DFT results

## hexagonal SrHOCl [P6_3mc]
HISS results
calculated Eg (direct): 7.318 eV

## Ba2Cu2O3, film with its surfaces parallel to the (100) planes, thickness t ≈ 13 Å (ordered-cell indices), Pb substitution at the outermost Ba sites
rev-vdW-DF2 results
calculated Eg (direct): 1.107 eV

## monoclinic In4GaAs4Sb(010) surface [Cm], t_film = 6.5 Å
LDA results
calculated Eg (direct): 0.728 eV

## orthorhombic YTaN2O [Pnma]
HSE06 results
calculated Eg (direct): 2.104 eV
observed: YTaN2O (alloy, Pnma): band gap 2.1 eV (diffuse reflectance)

## Y2ScN3 [P-3m1]
r2SCAN results
calculated Eg (direct): 1.031 eV

## orthorhombic CuAsTe3(100) surface [Cmc2_1], t_film = 8.5 Å
HSE06 results
calculated Eg (direct): 0.823 eV

## La2ZnTiO6 [P21/c], (010) surface, 5.6 Å film
HSE06 results
calculated Eg (direct): 4.622 eV
observed: bulk La2ZnTiO6 (P21/c): band gap 3.9 eV (powder, diffuse reflectance)

## monoclinic Pb4O2SBr2(010) surface [C2/m], t_film = 8.1 Å
mBEEF results
calculated Eg (direct): 2.397 eV

## CdZn3S4 [R3m], (11-20) surface, 3.9 Å film
HSE06 results
calculated Eg (direct): 3.749 eV
observed: Cd0.25Zn0.75S (alloy, P63mc): band gap 3.2 eV (film, optical absorption)

## orthorhombic Cd2ZnS3(100) surface [Pmn2_1], t_film = 8.0 Å
r2SCAN results
calculated Eg (direct): 2.316 eV

## orthorhombic ordered PbS0.8Te0.2 [Immm]
HSE06 results
calculated Eg (direct): 0.652 eV

## cubic Rb2PdF6(111) surface [Fm-3m], t_film = 9.9 Å
sX-LDA results
calculated Eg (direct): 5.294 eV

## tetragonal Ba2Se3 [I4_1md]
HISS+SOC results
calculated Eg (direct): 1.962 eV

## Mg3WO6 [P21/c]
MS1 results
calculated Eg (direct): 3.607 eV

## tetragonal Y2Sc2CSn2(001) surface [I4/mmm], t_film = 15.5 Å
r2SCAN results
remark: doubtful: the gap is so narrow that the bands may be crossed or inverted
calculated Eg (direct): 0.064 eV

## orthorhombic Ba2HgSb2(100) surface [Cmc2_1], t_film = 7.3 Å
PBEsol results
calculated Eg (direct): 0.634 eV

## trigonal BaGaGeH [P3m1]
HSE06 results
calculated Eg (direct): 0.832 eV

## tetragonal BaCuAs(100) surface [I4_1md], t_film = 4.4 Å
PBEsol results
calculated Eg (direct): 0.304 eV

## tetragonal ordered In0.5Ga0.5As(100) surface [P-4m2], t_film = 18.7 Å
HISS results
calculated Eg (direct): 1.373 eV
observed: In0.5Ga0.5As (alloy, F-43m): band gap 0.72 eV (polycrystal, 300 K, direct, n = 5e16 to 2.5e18 cm-3, photoconductivity)

## tetragonal NaAgIn2Te4(100) surface [I-42m], t_film = 9.6 Å
HSE06 results
calculated Eg (direct): 1.355 eV

## double perovskite MgLa2ZrO6(010) surface, t_film = 11.5 Å
HISS+SOC results
calculated Eg (direct): 5.464 eV

## hexagonal ordered Sn0.5Ge0.5(10-11) surface [P6_3/mmc], H-terminated 10.9 Å slab
HSEsol results
calculated Eg (direct): 1.091 eV

## orthorhombic Pb3S2Se [Immm]
HSE06 results
calculated Eg (direct): 0.829 eV

## rhombohedral Cd2Zn3STe4(11-20) surface [R3m], t_film = 4.3 Å
HISS results
calculated Eg (direct): 3.449 eV

## orthorhombic Hg3STe2(010) surface [Imm2], t_film = 13.4 Å
HSE06 results
calculated Eg (direct): 0.801 eV

## monoclinic Sc2Ga3AlN6 [C2/m]
HSE06 results
calculated Eg (direct): 2.990 eV

## rhombohedral YAgAl4Ge2(11-20) surface [R-3m], t_film = 6.3 Å
HISS results
remark: doubtful
calculated Eg (direct): 0.284 eV

## IrBiSe [P213]
HSE12s+SOC results
calculated Eg (direct): 1.460 eV

## monoclinic BaTiS4(001) surface [C2/c], t_film = 5.6 Å
PBEsol results
calculated Eg (direct): 1.450 eV

## rhombohedral BaHfAs2(11-20) surface [R-3m], t_film = 8.0 Å
HSE06 results
calculated Eg (direct): 0.784 eV

## rhombohedral V3AgS6(11-20) surface [R-3], t_film = 8.2 Å
HSE06 results
remark: doubtful
calculated Eg (direct): 0.385 eV

## orthorhombic CaMgS2(001) surface [Cmcm], t_film = 8.2 Å
PBEsol results
calculated Eg (direct): 3.160 eV